Computed values

Q: What does r2SCAN meta-GGA give for WMo2Cr in P4mm?
A: The a-axis length is 3.086 Å, the length of lattice vector c is 6.171 Å, the ρ is 12.09 g/cm3, the average nearest-neighbor distance is 2.654 Å and the average distance between Mo and its 8 nearest neighbours is 2.687 Å.

Q: What does DD-PBE0 give for AuAgCl6 in R-3 ((0001) in-plane biaxial strain of -1.5%, no out-of-plane cell relaxation) (remark: doubtful: the step to a band edge, which was taken from another method's bands, may not hold here)?
A: The calculated bandgap energy is 1.23 eV.

Q: What does BEEF-vdW give for CaIn3Zn in I4mm?
A: The calculated bandgap energy is 0.00 eV.

Q: What does OFR2 give for B2 cobalt monosilicide (under +6.75% shear between [001] and [110])?
A: The density of electronic states g(E) within roughly 0.2 eV on either side of the Fermi level is 0.796 states/eV per atom, the avg. Fermi velocity v_F is 2.320 10⁵ m/s, the spin polarization ratio near the Fermi energy is -67.84 %, the maximum local spin moment is 0.688 μ_B, the strain energy is 13.96 meV per atom and the shear stress τ is 6.413 GPa.

Task: estimate the GGA-PBEsol result for ordered RuGe0.25Si0.75 in R3 (at 8 gigapascals).
Answer: calculated smallest direct gap 0.317 eV

Task: estimate the rVV10 result for ordered K2S0.5Se0.5 in C2/m.
Answer: electron band mass 0.25 m_0

Task: estimate the HSE06 hybrid DFT result for La2PdZnAs2O2 in P-4m2 (uniaxial [100] strain of +1.6%, laterally clamped).
Answer: calculated bandgap energy 0.00 eV

Task: estimate the PET-OMat-S (machine-learned potential) result for Au2AgPd2Sn in P-4m2.
Answer: lowest optical-branch frequency at the BZ center (negative for an imaginary mode) 54.52 cm-1

Q: What does PBEsol+D3 give for BaOCl in C2/m (remark: without LO-TO splitting)?
A: The highest optical phonon frequency at Γ is 828 cm-1.

Q: What does MACE-MPA-0 (machine-learned potential) give for Ta2Se5 in C2/m (remark: doubtful: it relaxed to a cell whose proportions differ from the given one's by over 8%)?
A: The atomic volume is 35.9 A^3/atom.

Task: estimate the GGA-PBEsol result for Sr2TiGeO6 in Fm-3m.
Answer: ΔE_f -2.82 eV/atom

Q: What does GGA-PBEsol give for MgLaAg2Zn2 in P-3m1?
A: The density of electronic states g(E) within roughly 0.2 eV on either side of the Fermi level is 0.670 states/eV per atom.

Q: What does HLE16 give for TiSnPtS6 in R3 (remark: doubtful)?
A: The ε_∞ (isotropic average) is 10.72 and the direction-averaged n(0) is 3.274.

Q: What does HSE06 hybrid DFT give for VP4 (vanadium tetraphosphide) in C2/c?
A: The density of electronic states g(E) within roughly 0.2 eV on either side of the Fermi level is 0.302 states/eV per atom.

Task: estimate the MACE-MPA-0 (machine-learned potential) result for MgSnSiO5 in Cc.
Answer: ΔE_f -2.49 eV/atom

Q: What does WC give for LiNbRhTl in F-43m?
A: The direction-averaged hole mass m_h (harmonic mean) is 0.306 m_0.

Q: What does r2SCAN meta-GGA give for spinel nickel germanate (under biaxial strain of +2% in the (001) plane)?
A: The maximum local spin moment is 1.678 μ_B, the strain energy is 7.587 meV per atom and the ⟨σ_∥⟩ (tension positive) is 5.955 GPa.
When unstrained Ni2GeO4 (cubic, Fd-3m) is measured, the ordered moment is 2.2 μB (for Ni, 4.2 K).

Task: estimate the HSE06 hybrid DFT result for AgSn2 in Fm-3m (under biaxial strain of +0.8% in the (111) plane).
Answer: lowest optical-branch frequency at the BZ center (negative for an imaginary mode) 82.48 cm-1

Q: What does vdW-DF3-opt1 give for K2InH5 in P4/mmm?
A: The calculated smallest direct gap is 1.337 eV.

Q: What does GGA-PBEsol give for Ga2BAlN3As in Pm (remark: doubtful: the cell and its end members may not have kept one structure)?
A: The energy relative to the composition-weighted average of Ga3AlN3As and B3AlN3As in their Pm forms is -96.16 meV per atom.

Task: estimate the DFT-LDA result for Ir2Rh2Cu in Cm.
Answer: atomic volume 13.1 A^3/atom

Q: What does DFT-LDA give for TaS2 (tantalum disulfide) in R-3m (under biaxial strain of -1.6% in the (0001) plane) (remark: without LO-TO splitting)?
A: The highest optical phonon frequency at Γ is 390 cm-1.
Experiment gives unstrained TaS2 (2H, P63/mmc) a highest zone-centre phonon of 400 cm⁻¹ (Raman spectroscopy).

Task: estimate the MACE-MPA-0 (machine-learned potential) result for A15 V3Al (remark: without LO-TO splitting).
Answer: highest optical phonon frequency at Γ 292 cm-1

Q: What does r2SCAN+D3(BJ) give for MgCd4S5 in Imm2?
A: The direction-averaged hole mass m_h (harmonic mean) is 0.471 m_0.